{"formula": "NiTeO4", "sg": "P21/c", "xc": "HSE06", "free path beyond which half of the heat is carried at 300 K by the Boltzmann equation in HSE06 [nm]": 58.7, "share of the heat-carrying phonons' scattering that is by four-phonon collisions at 300 K by the Boltzmann equation in HSE06 [%]": 4.2}
{"formula": "CaV₃O₈", "sg": "P2₁/m", "xc": "HSE06, on the structure from r²SCAN+U, of the electrons alone, at long wavelengths", "refractive index": 2.109, "birefringence": 0.330}
{"formula": "BeAl₂O₄", "sg": "Pnma", "expt.": "linear thermal expansion coefficient = 6.5 10⁻⁶/K (single crystal), Grüneisen parameter = 1.272 (olivine, 298 K, ultrasonic pulse)", "xc": "r²SCAN, quasi-harmonic to first order", "mean linear thermal expansion at 300 K by r2SCAN [10⁻⁶/K]": 5.7, "mean linear thermal expansion from 300 to 1000 K by r2SCAN [10⁻⁶/K]": 8.0, "mean Grüneisen parameter at 300 K by r2SCAN": 1.29, "thermal pressure coefficient at 300 K by r2SCAN [MPa/K]": 3.90}
{"formula": "SrMgF₄", "sg": "Cmc2₁", "case": "(010) slab", "xc": "r2SCAN", "surface energy [J/m²]": 0.46}
{"formula": "V₃Zn", "sg": "Cmmm", "xc": "r2SCAN", "volume [Å³ per atom]": 13.4}
{"formula": "Ba₂EuCu₃O₇", "sg": "Pmmm", "xc": "r2SCAN", "bulk modulus [GPa]": 124}
{"formula": "sulvanite-type Cu₃VSe₄", "xc": "AMSET without the carriers' screening of phonons (r²SCAN's bands fitted to HSE06's, with spin-orbit coupling)", "share of polar phonons in the pure crystal's scattering of electrons at 600 K [%]": 70, "ratio of the best axis's peak power factor with electrons at 600 K by AMSET to the worst axis's at that doping": 1.0, "peak power factor with electrons at 600 K by AMSET along the best axis [μW/(cm K²)]": 20.4, "conductivity with 10¹⁹ electrons per cm³ at 600 K by AMSET [S/cm]": 10, "mobility with 10¹⁹ electrons per cm³ at 600 K by AMSET [cm²/(V s)]": 6}
{"formula": "HfTa₂C₃", "sg": "P3̄m1", "xc": "r2SCAN", "volume [Å³ per atom]": 11.5}
{"formula": "Cr₂O(PO₄)", "sg": "C2/c", "xc": "r²SCAN+U", "remark": "without scattering by spins", "lattice thermal conductivity along a at 300 K by the Boltzmann equation in r2SCAN+U [W/(m K)]": 9.34, "lattice thermal conductivity along b at 300 K by the Boltzmann equation in r2SCAN+U [W/(m K)]": 4.93, "lattice thermal conductivity along c at 300 K by the Boltzmann equation in r2SCAN+U [W/(m K)]": 6.01, "lattice thermal conductivity in its best direction at 300 K by the Boltzmann equation in r2SCAN+U [W/(m K)]": 9.35, "mean lattice thermal conductivity with one isotope of each element at 300 K by the Boltzmann equation in r2SCAN+U [W/(m K)]": 6.50}
{"formula": "kesterite Cu₂ZnGeS₄", "sg": "I4̄", "expt.": "band gap = 2.07 eV (300 K, optical transmission)", "xc": "HSE06", "theoretical least direct gap [eV]": 1.91}
{"formula": "Ti₁₀Si₃As₃", "sg": "P6̄2m", "xc": "r2SCAN", "shear modulus [GPa]": 74, "Young's modulus [GPa]": 188}
{"formula": "Zr₂(PO₄)₂(SeO₄)", "sg": "Pc", "xc": "r²SCAN+rVV10", "magnetic moment [μB per atom]": 0.00}
{"formula": "β-LiErO₂", "case": "(121) slab", "xc": "r2SCAN", "surface energy [J/m²]": 1.04}
{"formula": "CuAlSnS₄", "sg": "P4₁22", "case": "temperature: 300", "xc": "Boltzmann equation in r²SCAN+rVV10", "mean lattice thermal conductivity at 300 K by the Boltzmann equation in r2SCAN [W/(m K)]": 6.20, "lattice thermal conductivity in its worst direction at 300 K by the Boltzmann equation in r2SCAN [W/(m K)]": 5.95, "ratio of the best direction's lattice thermal conductivity to the worst's at 300 K by the Boltzmann equation in r2SCAN": 1.13, "mean width of the phonons, as a share of their frequency, in r2SCAN with dispersion forces at 300 K [%]": 2.1, "share of the lattice thermal conductivity that is tunnelling between modes in r2SCAN with dispersion forces at 300 K [%]": 4.82}
{"formula": "CaPb2RuO6", "sg": "R-3", "xc": "r2SCAN", "density [g/cm³]": 7.85, "energy above competing phases [meV/atom]": 36, "cohesive energy [eV/atom]": 4.70, "states at Fermi level [per eV per atom]": 0.20}
{"formula": "Hf₂BC", "sg": "Cmcm", "xc": "r2SCAN", "formation energy [eV per atom]": -0.95}
{"formula": "PbZr₂O₆", "sg": "P3̄1m", "xc": "B3LYP", "volume [Å³ per atom]": 13.3}
{"formula": "Ti₄Ni₂As₃", "sg": "Amm2", "xc": "r²SCAN+rVV10", "bulk modulus [GPa]": 169}
{"formula": "Rh3Ge5", "sg": "P21/c", "xc": "r2SCAN", "magnetic moment [μB per atom]": 0.00}
{"formula": "La₇Rh₅", "sg": "Cm", "xc": "PBEsol with the coupling to phonons", "Sommerfeld coefficient γ [mJ/(mol K²)]": 33.39}
{"formula": "Sb₂Te₂S", "sg": "R3̄m", "xc": "HSE06", "theoretical least direct gap [eV]": 0.33}
{"formula": "Cu3TaTe4", "sg": "P-43m", "case": "temperature: 300", "xc": "r2SCAN", "lattice thermal conductivity in its best direction at 300 K by the Boltzmann equation in r2SCAN [W/(m K)]": 4.43, "mean lattice thermal conductivity with one isotope of each element at 300 K by the Boltzmann equation in r2SCAN [W/(m K)]": 4.48, "share of the heat-carrying phonons' scattering that is by four-phonon collisions in r2SCAN at 300 K [%]": 8.2, "free path beyond which half of the heat is carried at 300 K by the Boltzmann equation in r2SCAN [nm]": 70.3, "lattice thermal conductivity along a at 300 K by the Boltzmann equation in r2SCAN [W/(m K)]": 4.43, "lattice thermal conductivity along b at 300 K by the Boltzmann equation in r2SCAN [W/(m K)]": 4.43}
{"formula": "BaY₂ZnO₅", "sg": "Pnma", "expt.": "volume = 13.81 Å³/atom (diffraction)", "xc": "HSE06", "volume [Å³ per atom]": 13.8}
{"formula": "hexagonal ReB2", "sg": "P63/mmc", "xc": "rev-vdW-DF2", "formation energy [eV per atom]": -0.43}
{"formula": "Gd₂HgO₄", "sg": "C2/m", "case": "temperature: 300, mass of: Hg, mass: 50.0", "xc": "Boltzmann equation in the hybrid HSE06, with Hg's mass set to 50", "mean width of the phonons, as a share of their frequency, at 300 K by the Boltzmann equation in HSE06, with one element's mass changed [%]": 2.52, "share of the lattice thermal conductivity that is tunnelling between modes at 300 K by the Boltzmann equation in HSE06, with one element's mass changed [%]": 6.79, "share of the heat-carrying phonons' scattering that is by four-phonon collisions at 300 K by the Boltzmann equation in HSE06, with one element's mass changed [%]": 6.3, "free path beyond which half of the heat is carried at 300 K by the Boltzmann equation in HSE06, with one element's mass changed [nm]": 48.7}
{"formula": "Sr₃AsP", "sg": "P2₁/c", "xc": "r2SCAN", "lattice thermal conductivity in its best direction at 300 K by the Boltzmann equation in r2SCAN [W/(m K)]": 1.54}
{"formula": "Sc₂Pt₃Si₂", "sg": "Pbam", "xc": "r²SCAN, with independent particles", "film's extinction coefficient k at 365 nm": 2.32, "film's refractive index n at 365 nm": 3.11}
{"formula": "Cd₃ZnS₄", "sg": "I4̄2m", "case": "temperature: 300, grain: 20", "xc": "Boltzmann equation in r²SCAN", "mean lattice thermal conductivity at 300 K by the Boltzmann equation in r2SCAN [W/(m K)]": 9.38, "lattice thermal conductivity in its worst direction at 300 K by the Boltzmann equation in r2SCAN [W/(m K)]": 8.83, "ratio of the best direction's lattice thermal conductivity to the worst's at 300 K by the Boltzmann equation in r2SCAN": 1.09, "mean width of the phonons, as a share of their frequency, at 300 K by the Boltzmann equation in r2SCAN [%]": 0.85, "share of the lattice thermal conductivity that is tunnelling between modes at 300 K by the Boltzmann equation in r2SCAN [%]": 0.89, "mean lattice thermal conductivity in r2SCAN at 300 K in grains of 20 nm [W/(m K)]": 2.04}
{"formula": "InGaTe₃", "sg": "Cc", "xc": "HSE06", "magnetic moment [μB per atom]": 0.00}
{"formula": "ZnIn2Te4", "sg": "I-4", "expt.": "thermal conductivity = 2.1 W/(m K) (300 K)", "xc": "HSE06", "lattice thermal conductivity along a at 300 K by the Boltzmann equation in HSE06 [W/(m K)]": 3.48, "lattice thermal conductivity along b at 300 K by the Boltzmann equation in HSE06 [W/(m K)]": 3.48, "lattice thermal conductivity along c at 300 K by the Boltzmann equation in HSE06 [W/(m K)]": 3.89, "free path beyond which half of the heat is carried at 300 K by the Boltzmann equation in HSE06 [nm]": 82.5, "mean lattice thermal conductivity with one isotope of each element at 300 K by the Boltzmann equation in HSE06 [W/(m K)]": 3.66, "share of the heat-carrying phonons' scattering that is by four-phonon collisions at 300 K by the Boltzmann equation in HSE06 [%]": 10.5}
{"formula": "α-VO(SO₄)", "xc": "Meep, on r²SCAN+U with the gap of HSE06", "wire-grid extinction ratio at 248 nm [dB]": 0.5, "wire-grid transmittance at 248 nm [%]": 98}
{"formula": "CaC₂O₄", "sg": "Pmna", "xc": "r2SCAN", "magnetic moment [μB per atom]": 0.00}